Calculated properties

PBEsol gives the rhombohedral intermetallic Au₂In₃Sn (10-11) surface in R-3m (film 12.0 angstroms in thickness) a calculated bandgap energy of 0.00 eV.
r2SCAN gives a freestanding sheet of antimony telluride (Sb₂Te₃) an electron affinity χ of 4.25 eV.
When bulk Al2Cu (Al2Cu type, I4/mcm) is measured, the band gap is 0 eV (a metal, no gap). PBEsol gives the θ-Al₂Cu (100) surface in I4/mcm (film 6.0 angstroms in thickness) a calculated bandgap energy of 0.00 eV.
vdW-DF-cx gives a freestanding sheet of 2H-tungsten ditelluride in P6₃/mmc (3-layer-thick film) an electron affinity χ of 3.85 eV.
PBE predicts that a neutral As-on-In antisite (site 2 of 2) in In2Ga2AsSb3 in R3m (32-atom cell) has a density of states within about 0.4 eV of the Fermi energy of 0.138 states/eV per atom.
SevenNet-0 (machine-learned potential) predicts that an As atom occupying a Se lattice site (AsSe) (site 2 of 3) in rhombohedral lead tin selenide Pb₄SnSe₅ in R-3m (on 1 of 20 sublattice sites) has a substitutional energy of 1.21 eV.
Measurements on ZrS2 (P-3m1) find an ionisation energy of 6.9 eV (single crystal, (001) face, photoemission threshold). PBE+D3(BJ) gives a freestanding sheet of trigonal zirconium disulfide (ZrS₂) in P-3m1 (5-layer-thick film) an ionization potential of 6.25 eV.
PBE predicts that cubic ordered Hf₀.₇₅Zr₀.₂₅N in Pm-3m has a density of states within about 0.4 eV of the Fermi energy of 0.314 states/eV per atom and a mixing energy relative to ZrN and HfN in the Fm-3m structure of 0.369 meV per atom.
SevenNet-l3i5 (machine-learned potential) gives orthorhombic iridium ruthenium oxide IrRuO₄ in Cmmm a heat of formation of -0.90 eV/atom.
In experiments on InTe (P63/mmc), the band gap is 2.1 eV (film, 1 layer, scanning tunnelling spectroscopy). r2SCAN gives a freestanding sheet of rhombohedral indium monotelluride (InTe) in R3m (1 ML) a calculated bandgap energy of 1.96 eV.
LDA gives tetragonal Hf₄TiSnSi₂O₁₆ in P-4m2 an electron band mass of 0.71 m0.
LDA predicts that the rhombohedral cadmium tin telluride CdSnTe₃ (11-20) surface in R3m (film 8.7 angstroms in thickness) has an electron affinity χ of 4.32 eV.
PBE gives a (001) film of MnTe2 (about 8 Å thick, with Sn for the outermost Mn) a magnetization M of 0.32 μ_B/atom.
PBEsol predicts that tetragonal intermetallic TaWAl₆ in P4/mmm has a lattice parameter a of 3.821 angstrom and a c lattice constant of 8.356 angstrom.
PBE+D3(BJ) gives a freestanding sheet of monoclinic ordered Hf₀.₅Zr₀.₅S₂ in P2/m (3-layer-thick film) an ionization potential of 6.34 eV.
optB86b-vdW gives a neutral Ge vacancy (next to 1 Ge and 3 Sn) in SnGe2 in P3m1 (24-atom cell, Ge-rich) (remark: doubtful: it includes the strain energy of another functional's geometry) an energy of formation of 1.48 eV.
PBEsol gives the orthorhombic intermetallic TiW (100) surface in Cmmm (film 7.8 angstroms in thickness) a density of states within about 0.2 eV of the Fermi energy of 1.249 states/eV per atom.
PBE+D3(BJ) gives a freestanding sheet of monoclinic ordered In₀.₇₅Ga₀.₂₅Se₀.₇₅S₀.₂₅ in Pm (2-layer-thick film) (remark: doubtful) an electron affinity χ of 4.33 eV.
PBE gives the hexagonal Be₂YN₂Br (11-20) surface in P-6m2 (film 7.8 angstroms in thickness) (remark: doubtful: the cells may differ in a second way, such as a distortion that only some of them made, so their differences needn't come from the stated change) a mean nearest-neighbour distance of 1.932 angstrom, a slab thickness between the outermost nuclei of 7.799 angstrom and a separation of the closest pair of atoms of 1.702 angstrom.
PBE predicts that Cl substituting for Se (site 1 of 2) in Na2Ga2Se3 in C2/m (1 in 12) (remark: doubtful: the moment doesn't fit the electron count, so bands are partly filled on this k-mesh) has a net spin magnetic moment per cell of 0.875 Bohr magnetons and a largest on-site spin moment of 0.145 Bohr magnetons.
PBEsol predicts that the monoclinic ordered In₀.₄Ga₀.₂Al₀.₄As (010) surface in Cm (film 6.2 angstroms in thickness) has a mean nearest-neighbour distance of 2.482 angstrom, a slab thickness between the outermost nuclei of 4.795 angstrom and a separation of the closest pair of atoms of 2.423 angstrom.
PET-MAD-S 1.6 (machine-learned potential) gives a neutral Si-on-C antisite (SiC) in hexagonal Ti₅Si₃C in P6₃/mcm (vs. pure elements, 36 atoms/cell) an energy of formation of 1.75 eV.
PBE predicts that the trigonal intermetallic Pt₂Al₃ (0001) surface in P-3m1 (film 15.7 angstroms in thickness) has a mean nearest-neighbour distance of 2.555 angstrom, a slab thickness between the outermost nuclei of 14.02 angstrom and a separation of the closest pair of atoms of 2.489 angstrom.
RPBE gives the (010) surface of Ge2N2O in Cmc21 (5.8 Å film) an electron affinity χ of 4.69 eV.